- ordered Sc₀.₇₅In₀.₂₅N (#12): revTPSS calculated bandgap energy 0.70 eV
- Pb₂BiTaO₆ (#87): HSE06@PBE calculated bandgap energy 2.39 eV
- TiNb₄VN₆ (#25), under 4 GPa: LAK calculated bandgap energy 0.00 eV
- cubic barium zirconium oxide (#221): HSE06@PBE calculated bandgap energy 5.05 eV; vs experiment: band gap = 5.0 eV (perovskite, powder, optical spectroscopy)
- AlBiO₄ (#113), with the lattice vectors of AlNbO₄: HSE06 calculated bandgap energy 2.49 eV
- PbSi₃C₂Ge₂ (#156), under 15 GPa: PBEsol calculated bandgap energy 0.00 eV
- NiCu₂ (#71): rSCAN calculated bandgap energy 0.00 eV
- Zn₂HfSnO₆ (#146), [0001] axis strained uniaxially by -1.5%: PBE calculated bandgap energy 2.54 eV
- Cs₂SiCl₂F₄ (#139), biaxial ε∥ = +0.5%, (110) plane: HSE06@PBE calculated bandgap energy 6.98 eV
- PbO, sheet: HSE06 calculated bandgap energy 3.55 eV
- MgZn2O3 (Imm2): PBE+D3 calculated bandgap energy 1.44 eV; vs experiment: MgZn2O3 (alloy, P63mc): band gap = 3.99 eV (film, optical transmission)
- GeSi3O8 (C2), -2.4% biaxial strain in the (001) plane: LDA calculated bandgap energy 4.79 eV
- NaBiTe₂ (#123): LAK calculated bandgap energy 0.00 eV
- YLuV₂O₈ (#119): PBE calculated bandgap energy 2.92 eV
- AgBP₂S₆, atomically thin sheet, -1.5% in-plane biaxial strain: PBEsol calculated bandgap energy 1.21 eV
- AlTaCo₆ (#123): LDA calculated bandgap energy 0.00 eV
- Al2NP (P3m1): PBE0 calculated bandgap energy 0.83 eV
- ordered MgTe₀.₂₅S₀.₂₅Se₀.₅ (#6): HSE06@PBE calculated bandgap energy 2.70 eV
- InSb3Se6 (R3m): HSEsol calculated bandgap energy 0.24 eV
- Co₂Pd (#63), spin-unpolarized: r2SCAN+rVV10 calculated bandgap energy 0.00 eV
- rutile titanium(IV) oxide (#136), [001] axis strained uniaxially by -0.8%: GW (G0W0@PBE) calculated bandgap energy 3.15 eV; vs experiment: unstrained TiO2 (rutile, P42/mnm): band gap = 3.02 eV
- ordered WSe₀.₂₅Te₁.₇₅ (#156), [11̄00] axis strained uniaxially by -3%: LDA calculated bandgap energy 0.56 eV
- SnSSe (#11), biaxial ε∥ = -1.6%, (100) plane: LDA calculated bandgap energy 0.39 eV; vs experiment: SnSSe (alloy, P-3m1): band gap = 1.59 eV (nanostructure, diffuse reflectance)
- In4GaAlSb6 (Pm): revTPSS calculated bandgap energy 0.00 eV
- Ba₃RuMn₂O₉ (#160): rSCAN calculated bandgap energy 0.00 eV
- HInO₂ (#31): LDA calculated bandgap energy 1.84 eV; vs experiment: optical gap = 3.7 eV (at an unstated temperature, by diffuse reflectance, on a powder)
- ordered In₀.₅Ga₀.₅Sb (#156), biaxial ε∥ = +1%, (0001) plane: r2SCAN+rVV10 calculated bandgap energy 0.00 eV; vs experiment: unstrained In0.5Ga0.5Sb (alloy, F-43m): band gap = 0.34 eV
- KBiO₂ (#15): PBEsol calculated bandgap energy 1.81 eV
- PtZrP₂ (#129): r²SCAN calculated bandgap energy 0.00 eV
- InB2As3 (P-3m1): PBE+D3(BJ) calculated bandgap energy 0.00 eV
- ordered PbS₀.₄Se₀.₄Te₀.₂ (#107), I4mm ordering, 40% unlike pairs: PBEsol calculated bandgap energy 0.49 eV
- TiSnS3Se, sheet, +2% biaxial strain in its plane: r2SCAN+rVV10 calculated bandgap energy 0.00 eV